DFT (r2SCAN) predicts that Gd₂Ir₅SnSi₂ (#127) has an average volume per atom of 17.0 Å³ per atom.
hybrid DFT (HSE06) predicts that KGeBr3 (P21/m) has a theoretical smallest direct gap of 3.94 eV.
r²SCAN+rVV10 predicts that MnGaSb2O6 (P-1) has an E_f of -1.75 eV per atom.
DFT (r2SCAN) gives Si₃O₅F₂ (#40) a high-frequency dielectric constant of 1.62, a lowest zone-centre optical mode frequency of 27 cm⁻¹ and a highest phonon frequency at Γ with the non-analytical term correction of 1226 cm⁻¹.
r²SCAN+rVV10 gives CsGeIBr₂ (#123) an average volume per atom of 35.6 Å³ per atom.
r²SCAN+rVV10 gives Th₂GeTe₂ (#166) a volumetric mass density of 7.59 g cm⁻³ and an energy of cohesion of 5.49 eV per atom.
r²SCAN+rVV10 predicts that silver gallium selenide (AgGaSe₂) (#115) has a shear modulus G of 17 GPa and a Young's modulus of 46 GPa.
DFT (r2SCAN) predicts that ScRuRhSb (#129) has an average volume per atom of 16.2 Å³ per atom.
DFT (r2SCAN) predicts that Mn5SiB2 (I4/mcm) has a maximum on-site magnetic moment of 2.39 μ_B, a magnetisation μ0M of 1.39 T, an abs((N_↑ − N_↓)/(N_↑ + N_↓)) at EF of 45 % and an energetic preference for ferromagnetism over the lowest-lying alternative ordering of 56.5 meV per magnetic atom. Experiment gives it a saturation moment per atom of 0.7664 μB (polycrystal, 5 K, SQUID magnetometry).
a learned potential, which relaxed it where DFT didn't gives BaCdAs (#63) a MLIP-relaxed volume of 32.32 Å³ per atom, an energy of formation from structural optimisation using only a machine-learning force field of -0.685 eV per atom and a distance to the convex hull for the structure optimised solely with a machine-learnt potential of 250 meV/atom.
r²SCAN+U+rVV10 predicts that 3R-silver ferrite has an E_f of -1.16 eV per atom.
r²SCAN+U+rVV10 gives Cs2Cr2HCl5 (Cc) a magnetization M of 0.00 μ_B/atom.
DFT (PBE) gives FeCo₂Zn (#225) an average volume per atom of 11.6 Å³ per atom.
DFT (r2SCAN) gives ordered Be₃As₁.₅P₀.₅ (#206) a magnetization M of 0.00 μ_B/atom.
r²SCAN+U gives SrFe₂O₄ (#14) an E_f of -2.16 eV per atom.
a test of r²SCAN+rVV10's magnetic order (no splitting calculated) predicts that NbMoI₈ (#37) has a HSE06 mean altermagnetic band splitting of 0.000 eV.